First-principles data

crystal, symmetry, system, method, calculated smallest valence-to-conduction band gap at the same k-point [eV], measured
K₆Si₂O₇, P2₁/c, +1.6% uniaxial deformation along [010], mBJ, 6.761, -
Sn3MgO4, Amm2, +0.8% biaxial strain in the (001) plane, PBE0@PBE, 3.625, -
CdHgSSe, R3m, -, HSE, 0.728, -
ordered Cs₀.₅Rb₀.₅CaI₃, P4/mmm, constrained to the CsRbPb₂I₆ lattice, HSE06@PBE, 4.731, -
Pb₄SnTe₅, C2/m, -, PW91, 0.567, "Pb0.8Sn0.2Te (alloy, Fm-3m): band gap 0.21 eV (300 K, p-type, near-surface region, from extrapolation of capacitance curve, electrolyte capacitance-voltage)"
ordered AlSe₀.₅S₀.₅, P6̄m2, ε_biax = -3.6% in the (0001) plane, PBE+D3(BJ), 2.392, -
BiSbTe₃, -, "2D slab, -1% equibiaxial in-plane strain", LDA (VWN), 1.050, -
ordered Ba₀.₅Sr₀.₅HfO₃, P4/mmm, -, vdW-DF-cx, 3.833, -
ordered Cd₀.₅Zn₀.₅Te, P3m1, -, HSE06@PBE, 1.458, -
Zn₂SO₄, P2/c, -, GGA-PBE, 3.177, -
ordered Sc₀.₅Al₀.₅BN₂, Pm, -2% uniaxial deformation along [001], mBJ, 3.368, -
zinc metasilicate, R32, +3.6% uniaxial deformation along [0001], DFT-LDA, 3.554, -
LiBSiSe₄, I4̄, -, DFT-LDA, 2.544, -
silicon(IV) oxide, Cc, +3.6% [100]/[010] shear strain, HSE06@PBE, 7.431, "unstrained SiO2 (P42/mnm): optical gap 8.75 eV (single crystal, 290 K, optical absorption threshold)"
titanium orthosilicate, Cmmm, constrained to the SnSiO₄ lattice, GW (G0W0@PBE), 2.631, -
2H-WS2, P63/mmc, -, HSE06@PBE, 2.326, "smallest direct gap 2.0 eV (300 K, A exciton transition energy, exciton binding not added)"